How well do first-principles methods describe LiBa4Ga5Se12 (P-421c)?

Lattice constant c. Calculations give 6.676 Å with RPBE, 6.53 Å with optB86b-vdW, 6.402 Å with LDA, 6.505 Å with AM05, 6.534 Å with HSE06, 6.56 Å with r2SCAN, 6.651 Å with B3LYP, 6.629 Å with BEEF-vdW, 6.472 Å with PBEsol, 6.491 Å with revPBE+D3, 6.547 Å with PBE0, 6.531 Å with MS2, 6.525 Å with r2SCAN+rVV10 and 6.521 Å with vdW-DF3-opt2. Measurements give 6.515 Å (93 K, diffraction).

Lattice constant a. Calculations give 13.7 Å with MS2, 14.18 Å with BLYP, 13.7 Å with SCAN, 13.75 Å with HSE06, 13.53 Å with revPBE+D3, 13.73 Å with PBE0, 13.66 Å with optB86b-vdW, 13.7 Å with r2SCANh, 13.56 Å with PBEsol, 14.17 Å with vdW-DF2, 13.83 Å with rVV10, 13.39 Å with LDA, 13.72 Å with r2SCAN and 13.68 Å with r2SCAN0. Measurements give 13.591 Å (93 K, diffraction).

Volume. Calculations give 29.17 Å³/atom with LAK, 28.05 Å³/atom with r2SCAN, 29.26 Å³/atom with BEEF-vdW, 27.06 Å³/atom with PBEsol, 27.7 Å³/atom with optB86b-vdW, 27.3 Å³/atom with PBE+D3, 28.07 Å³/atom with PBE0, 27.47 Å³/atom with r2SCAN+D3, 26.09 Å³/atom with LDA, 27.3 Å³/atom with vdW-DF-cx, 28.16 Å³/atom with optB88-vdW, 27.78 Å³/atom with rev-vdW-DF2, 28.1 Å³/atom with HSE06 and 28.71 Å³/atom with PBE. Measurements give 27.35 Å³/atom (93 K, diffraction).